DFT results

Crystal & Symmetry & System & Theory & Remark & top zone-centre optical mode [cm⁻¹] & measured \\
\hline
tetragonal Pt$_{2}$RhTa & P4/mmm & - & PBEsol & without LO-TO splitting & 201 & - \\
tetragonal ordered Cd$_{0.4}$Zn$_{0.6}$O & I-4m2 & - & PBEsol & without LO-TO splitting & 508 & - \\
tetragonal CuV$_{2}$ZrN & P4/mmm & constrained to the ZrTi$_{2}$CuN lattice & r2SCAN & without LO-TO splitting & 617 & - \\
orthorhombic CN & Pnnm & - & B3LYP & without LO-TO splitting & 1360 & CN (Pbca): highest zone-centre phonon 2340 cm⁻¹ (20 K, Raman spectroscopy) \\
monoclinic disodium pentasulfide & C2/m & - & SevenNet-l3i5 (machine-learned potential) & without LO-TO splitting & 469 & Na2S5 (Pnma): highest zone-centre phonon 488 cm⁻¹ (powder, Raman) \\
HfNb2N & P4/nmm & +1% biaxial strain in the (001) plane & PET-MAD-S 1.6 (machine-learned potential) & without LO-TO splitting & 559 & - \\
cubic CuPtTiMg & F-43m & - & HSE06 & without LO-TO splitting & 306 & - \\
cubic AgNi$_{3}$ & Pm-3m & constrained to the Ni$_{3}$In lattice & HSE06 & without LO-TO splitting & 244 & - \\
tetragonal Al$_{3}$N$_{2}$P & I-4m2 & - & HISS & without LO-TO splitting & 709 & - \\
CsF6NaSe & P312 & - & PBEsol & without LO-TO splitting & 518 & - \\
orthorhombic ordered Co$_{2}$Ga$_{0.5}$Al$_{0.5}$Sn & Pmmm & - & r2SCAN & without LO-TO splitting & 301 & - \\
trigonal Cr$_{2}$TiSiC$_{4}$ & P3m1 & - & MACE-MPA-0 (machine-learned potential) & without LO-TO splitting & 639 & - \\
β-MoGe2 & I4/mmm & -3.6% uniaxial strain along [100] & PET-MAD-S 1.6 (machine-learned potential) & without LO-TO splitting & 249 & - \\
rhombohedral HfSrF$_{6}$ & R-3m & - & r2SCAN & without LO-TO splitting & 622 & - \\
tetragonal Ni$_{5}$Fe & P4/mmm & - & EAM (force field) & without LO-TO splitting & 315 & - \\
YNi2Ga2C & P4/mmm & - & HSE06 & without LO-TO splitting & 408 & - \\
tetragonal HgAu$_{2}$GeTe$_{4}$ & I-42m & - & SevenNet-0 (machine-learned potential) & without LO-TO splitting & 167 & - \\
antiperovskite tetracobalt nitride & - & under biaxial strain of +3% in the (111) plane & PBEsol & without LO-TO splitting & 620 & - \\
cubic AlCo$_{4}$Nb & F-43m & +1.5% axial strain along [001] at fixed cross-section & PBEsol & without LO-TO splitting & 396 & - \\
rhombohedral ZrTeHCl & R3m & - & HSE06+D3 & without LO-TO splitting & 1186 & - \\
Sc3Ru2Al & P4/mmm & - & PET-OMat-S (machine-learned potential) & without LO-TO splitting & 306 & - \\
SSb2SeTe & P2/m & - & rVV10 & without LO-TO splitting & 194 & - \\
V6AlZn & Pm-3 & - & MACE-MPA-0 (machine-learned potential) & without LO-TO splitting & 278 & - \\
monoclinic PbK$_{2}$STe & P2$_{1}$/m & +1.2% shear deformation between [100] and [010] & r2SCAN & without LO-TO splitting & 290 & - \\